Calculated properties

r2SCAN meta-GGA predicts that the (11-20) surface plane of PtPd (P-6m2) (t_film = 12.2 Å) has a mean distance to the nearest neighbour of 2.657 Å, a distance between the film's outermost nuclei of 10.99 Å and a shortest distance between two atoms of 2.612 Å. vdW-DF predicts that the (10-10) surface plane of Sc₃Au₂CuZn₃ (P-62m) (t_film = 18.2 Å) has a calculated band gap of 0.0 eV. DFT (PBEsol) gives a neutral Ga interstitial in GaAl5As4Sb2 (P2) (24-atom cell, from the pure elements) a defect formation energy of 1.9 eV. HSE06 hybrid DFT predicts that an iodine dopant on a chlorine site (next to 2 Cd and 2 Sr) in SrPbCdO₂Cl₂ (Cm) (1 in every 8 substituted) has a lattice constant a of 12.30 Å, a lattice constant b of 3.941 Å, a lattice constant c of 7.673 Å, a mean distance from the doped site to its 4 nearest neighbours of 3.253 Å and a change in volume per atom of 3.332 %. DFT (PBEsol) gives the (010) surface plane of HNiOCl (R3m) (t_film = 9.7 Å) (remark: doubtful: the result may have an error that comes from the set-up or the analysis) a largest spin moment on one atom of 1.537 μB. DFT-LDA gives the (11-20) surface plane of InAl₂NAs₂ (P3m1) (t_film = 9.6 Å) an electron affinity of 4.9 eV. HSE06 hybrid DFT predicts that an arsenic dopant on a selenium site (next to 2 Cd and 2 Zn) in Cd₂ZnSe₃ (Imm2) (1 in every 15 substituted) has a calculated widest gap near the Fermi level of 1.450 eV and a calculated gap between filled and empty levels of 0.000 eV. Experiment gives undoped Cd2ZnSe3 (alloy, P63mc) a band gap of 1.99 eV (295 K, photoluminescence). DFT (PBEsol) gives the (001) surface plane of Ca₂CdSb₂ (Pnma) (t_film = 8.7 Å) a calculated band gap of 0.3 eV. HSE06 hybrid DFT predicts that a manganese dopant on a ruthenium site in Ba₂LaRuO₆ (P-1) (1 in every 4 substituted) (remark: not the ground state) has a calculated widest gap near the Fermi level of 0.698 eV, a calculated gap between filled and empty levels of 0.360 eV, a net spin moment of the cell of 11 μB and a largest spin moment on one atom of 2.836 μB. DFT (PBEsol) gives the (110) surface of CsMoO3 (P21/m) (8.0 Å film) an electron affinity of 2.6 eV. r2SCAN meta-GGA gives neutral copper in an interstitial position in Ra₂LaOsO₆ (Fm-3m) (30-atom supercell, referenced to the pure elements) (remark: not the ground state) a defect formation energy of 3.9 eV. HISS predicts that the (10-10) surface plane of Hf₂Mn₃Ge (P6₃/mmc) (t_film = 8.5 Å) has a calculated band gap of 0.0 eV. HSE06 hybrid DFT predicts that Ge substituting for Tl in Pd2TlSe3 (P-3m1) (1 in 6) has a calculated gap between filled and empty levels of 0.000 eV. HSE06 hybrid DFT predicts that Sc₃Pd₁₂In (P4/mmm) has a density of states within about 0.4 eV of the Fermi level of 0.414 states/eV per atom. r2SCAN+rVV10 predicts that the (110) surface plane of Ti₄Fe₅Ga (P4/mmm) (t_film = 6.2 Å) (remark: doubtful) has a work function of 4.6 eV. TASK predicts that WMo₅N₆ (R32) has a density of states within about 0.4 eV of the Fermi level of 0.519 states/eV per atom.